DFT results

AM05 gives cubic B4As3P [P-43m, #215] a V/N of 13.1 Å³ per atom. PET-MAD-S 1.6 (machine-learned potential) gives monoclinic In4Al2NSbAs4 [Pm, #6] (+1.5% uniaxial strain along [100]) a V/N of 25.1 Å³ per atom. PET-MAD-S 1.6 (machine-learned potential) predicts that monoclinic AgZn2AlSe3S [Cm, #8] has a V/N of 22.8 Å³ per atom. GAM predicts that Sr4BiTe2Br [I4/mmm] has a V/N of 40.0 Å³ per atom. r2SCAN+rVV10 predicts that monoclinic Ba4SiGeO4Se4 [Pm, #6] has a V/N of 23.1 Å³ per atom. Experimentally, CaMoO4 (I41/a) has a volume of 12.99 Å³/atom (298 K, diffraction). DFT (LDA) predicts that powellite (CaMoO4) has a V/N of 12.3 Å³ per atom. PET-MAD-S 1.6 (machine-learned potential) gives monoclinic La2Pd4Pt3AuAg2 [Pm, #6] a V/N of 18.9 Å³ per atom. DFT (r2SCAN) gives cubic RhCu2Al [F-43m, #216] a V/N of 12.6 Å³ per atom.